* NbW2TaSi5 (Cm): DFT (PBEsol) mean atomic volume 15 Å³ per atom
* zinc-blende GaAs (F-43m), +1.5% biaxial strain in the (001) plane: DFT (PBE) mean atomic volume 24 Å³ per atom; vs experiment: unstrained GaAs (F-43m): volume 22.59 Å³/atom (diffraction)
* Hf<sub>4</sub>Co<sub>4</sub>Si<sub>7</sub> (I4/mmm), +3% biaxial strain parallel to (001): SevenNet-0 (machine-learned potential) mean atomic volume 14 Å³ per atom
* CoRu (R-3m): PET-OMat-S (machine-learned potential) mean atomic volume 12 Å³ per atom
* Cu<sub>5</sub>Mg<sub>2</sub> (I4/mmm): PET-MAD-S 1.6 (machine-learned potential) mean atomic volume 14 Å³ per atom
* HfTaTiVSi8 (Cm), -1% uniaxial strain along [010]: MACE-MPA-0 (machine-learned potential) mean atomic volume 15 Å³ per atom
* Co<sub>2</sub>Ru<sub>2</sub>NbTa (Imm2): PET-OMat-S (machine-learned potential) mean atomic volume 14 Å³ per atom
* ZrSiO4 (F-43m), -0.5% biaxial strain in the (110) plane: DFT (r2SCAN) mean atomic volume 23 Å³ per atom; vs experiment: unstrained ZrSiO4 (I41/amd): volume 10.88 Å³/atom (diffraction)
* MnTi<sub>3</sub>Tl<sub>2</sub>O<sub>9</sub> (C2/m): PBE+U mean atomic volume 14 Å³ per atom
* HgCdO<sub>2</sub> (P3m1): DFT (PBEsol) mean atomic volume 17 Å³ per atom; vs experiment: HgCdO2 (C2/m): volume 15.04 Å³/atom (diffraction)
* W<sub>2</sub>TaMoN<sub>4</sub> (P2/m), at a pressure of 2.5 GPa: DFT (r2SCAN) mean atomic volume 10 Å³ per atom
* CrFeAs2 (P-3m1): DFT (PBE) mean atomic volume 15 Å³ per atom
* RuAs4 (P21/c): DFT (r2SCAN) mean atomic volume 19 Å³ per atom
* Sn<sub>3</sub>SSe<sub>5</sub> (P3m1), -3% axial strain in the [0001] direction: PBE+D3(BJ) mean atomic volume 24 Å³ per atom
* Al<sub>2</sub>Ga<sub>3</sub>P<sub>2</sub>Sb<sub>3</sub> (R3m): PBE+D3 mean atomic volume 26 Å³ per atom
* alpha-Mg, +0.75% axial strain in the [11-20] direction: DFT (LDA) mean atomic volume 22 Å³ per atom; vs experiment: unstrained Mg (P63/mmc): volume 23.79 Å³/atom (diffraction)
* Li<sub>2</sub>GeO<sub>3</sub> (Cmc2<sub>1</sub>): rigid-ion Morse (force field) mean atomic volume 11 Å³ per atom; vs experiment: volume 10.66 Å³/atom (diffraction)
* Al<sub>3</sub>Sc<sub>2</sub>BN<sub>6</sub> (P3m1): MACE-MPA-0 (machine-learned potential) mean atomic volume 11 Å³ per atom
* FeLaCa<sub>2</sub>O<sub>6</sub> (R-3), -1.2% biaxial strain parallel to (0001): DFT (PBE) mean atomic volume 13 Å³ per atom
* AlZr (P4/mmm), -0.8% axial strain in the [001] direction: vdW-DF-C09 mean atomic volume 19 Å³ per atom
* Zr<sub>2</sub>AlAuO<sub>6</sub> (Pmm2), at a pressure of 5 GPa: MACE-MPA-0 (machine-learned potential) mean atomic volume 13 Å³ per atom
* AlBN<sub>2</sub> (P-6m2): MACE-MPA-0+D3(BJ) (machine-learned potential) mean atomic volume 11 Å³ per atom
* wurtzite InSb (P6<sub>3</sub>mc): DFT (PBE) mean atomic volume 36 Å³ per atom; vs experiment: InSb (F-43m): volume 33.98 Å³/atom (diffraction)
* CdFeOS (R3m), -1% uniaxial strain along [0001]: PET-OMat-S (machine-learned potential) (remark: doubtful: it relaxed to a cell whose proportions differ from the given one's by over 8%) mean atomic volume 15 Å³ per atom
* Co<sub>3</sub>Na<sub>2</sub>P<sub>2</sub>Cl<sub>2</sub> (C2/c): PET-OMat-S (machine-learned potential) mean atomic volume 19 Å³ per atom
* AlGaIn₂O₆ (#187), +1% (11-20) biaxial strain: DFT (PBEsol) mean atomic volume 11 Å³ per atom
* NaCl-type ScS: DFT (PBEsol) mean atomic volume 17 Å³ per atom; vs experiment: volume 17.23 Å³/atom (diffraction)
* Hf<sub>2</sub>Ge (I4/mcm), +1.5% biaxial strain parallel to (100): DFT (r2SCAN) mean atomic volume 19 Å³ per atom
* cubic BaSnO3 (Pm-3m), -2.4% biaxial strain in the (110) plane: rigid-ion Morse (force field) mean atomic volume 14 Å³ per atom; vs experiment: unstrained BaSnO3 (Pm-3m): volume 13.87 Å³/atom (diffraction)
* alpha-quartz SiO<sub>2</sub>: DFT (PBEsol) mean atomic volume 13 Å³ per atom; vs experiment: volume 12.58 Å³/atom (diffraction)
* TiHfBa<sub>2</sub>O<sub>6</sub> (Fm-3m): LAK mean atomic volume 14 Å³ per atom
* NbTiSr<sub>2</sub>O<sub>6</sub> (I4/m): DFT (PBEsol) mean atomic volume 12 Å³ per atom